Computed values

* 2H-silicon carbide (P63mc), vanadium replacing Si, sublattice concentration 1/18: r²SCAN energy of substitution 2.16 eV
* rhombohedral Bi2AsSe (10-10) (R-3m), 10.6 Å slab: HISS calculated band gap 0.00 eV
* tetragonal Y2ScGe2 (100) (P4/mbm), 7.3 Å slab: r²SCAN surface energy γ 1.58 J m⁻²
* tetragonal YSc4 (I4/mmm), neutral V_Sc center (next to 12 Sc), 25-atom supercell, Y-rich conditions: r²SCAN formation enthalpy 1.97 eV
* trigonal RaMnTeO6 (P312), neutral Mn_i center, 27 atoms/cell: HLE16 (remark: doubtful) calculated largest gap near EF 0.837 eV
* Ba2SrWO6 (C2/m), (010) surface, 9.0 Å film: r²SCAN ionization energy 5.30 eV
* monoclinic Ca3PdZn8 (C2/m): GGA-PBEsol (remark: doubtful: it relaxed to a cell whose proportions differ from the given one's by over 8%) formation energy from the elements -0.35 eV/atom
* macedonite (lead titanate), As_O center (1-fold site), sublattice concentration 1/18: Hartree-Fock (remark: doubtful: the cell isn't fully relaxed) calculated largest gap near EF 5.986 eV, calculated HOMO-LUMO energy gap ΔEHL 5.986 eV
* orthorhombic Cs3H2F (001) (Immm), 13.0 Å slab: HISS+SOC calculated smallest direct gap 3.820 eV
* HfZrMoRh (P4mm): optB88-vdW average DOS within approximately ±0.4 eV of the Fermi level 0.799 states/eV per atom
* Sr2PtSn6 (P-3m1), (0001) surface, 12.0 Å film: r²SCAN work function 4.32 eV
* tetragonal Hf3Ge2 (P4/mbm), vanadium replacing Ge, sublattice concentration 1/12: LDA average DOS within approximately ±0.4 eV of the Fermi level 0.693 states/eV per atom
* ZnRe2O8 (P-3m1): r²SCAN+D3(BJ) lattice parameter a 5.733 Å, average nearest-neighbor distance ⟨dNN⟩ 1.762 Å [observed: a = 5.731 Å (single crystal, 295 K, single-crystal X-ray diffraction)]
* scheelite-type yttrium orthovanadate (101), 9.1 Å slab: N12 (remark: doubtful: it includes the strain energy of another functional's geometry) surface energy γ 0.87 J m⁻²
* tetragonal RuCo4Al5 (P4/mmm): r²SCAN average DOS within approximately ±0.2 eV of the Fermi level 0.302 states/eV per atom
* monoclinic TiMo6Al (C2/m), neutral C_i center, supercell size: 24 atoms, reference: pure elements: TM (remark: doubtful: it includes the strain energy of another functional's geometry) formation enthalpy 0.37 eV
* CaPd2Sn (P63/mmc), (10-10) surface, 3.9 Å film: HSE (remark: doubtful: it includes the strain energy of another functional's geometry) surface energy γ 1.19 J m⁻²
* orthorhombic Sc3InGaN5 (010) (Imm2), 9.0 Å slab: HSE ionization energy 4.54 eV
* monoclinic MoV3Se8 (Pm), neutral B_i center, supercell size: 24 atoms, reference: pure elements: LDA (remark: doubtful: it includes the strain energy of another functional's geometry) formation enthalpy 0.59 eV
* orthorhombic HfSe5 (Cmcm): BEEF-vdW cell volume per atom 28.4 Å^3/atom
* orthorhombic LaFeSi2 (001) (Cmcm), 8.0 Å slab: r²SCAN net spin moment 0.46 Bohr magnetons per atom
* tetragonal Hf3MnIr2 (110) (P4/mmm), 4.6 Å slab: PBEsol+SOC (remark: doubtful: it includes the strain energy of another functional's geometry) surface energy γ 2.01 J m⁻²
* trigonal RbFeS2O8 (P-3), neutral Fe_S center, 36 atoms/cell: EV93 (remark: not the ground state; doubtful: the moment doesn't fit the electron count, so bands are partly filled on this k-mesh) M_tot per cell 15.12 μB, largest on-site spin moment 3.981 μB
* rhombohedral InAlPSb (11-20) (R3m), 8.4 Å slab: HSEsol+SOC ionization energy 5.21 eV
* rhombohedral LaTlSSe (11-20) (R3m), 10.7 Å slab: N12-SX calculated band gap 2.27 eV
* tetragonal tungsten digermanide (I4/mmm), Sc_W center, sublattice concentration 1/9: BEEF-vdW average DOS within approximately ±0.4 eV of the Fermi level 0.292 states/eV per atom
* ZrSSe (P2/m), sheet, 2 layers: HISS calculated smallest direct gap 1.709 eV, direction-averaged hole mass mh (harmonic mean) 0.226 mₑ
* tetragonal LaVNiP2 (I-4m2): optPBE-vdW net spin moment 0.33 Bohr magnetons per atom
* InGa4As2Sb3 (R3m), (11-20) surface, 4.3 Å film: r²SCAN surface energy γ 0.45 J m⁻²
* rhombohedral Ca4Zn3Sn (R-3m), In_Zn center (8-fold site), sublattice concentration 1/12: r²SCAN energy of substitution -0.88 eV
* orthorhombic CdHg2Te3 (Pmm2), Sb_Te center (site 3 of 4), Sb doping level: 8.33%: HSE calculated HOMO-LUMO energy gap ΔEHL 0.000 eV
* cubic AuAgSb (F-43m): r²SCAN cell volume per atom 22.7 Å^3/atom